How well do first-principles methods describe C27H22N2O (P-1)?

Volume
- calculated, PET-MAD-S 1.6+D3(BJ) (machine-learned potential): 8.985 Å³/atom
- calculated, rVV10: 8.867 Å³/atom
- expt.: 9.21 Å³/atom (110 K, diffraction)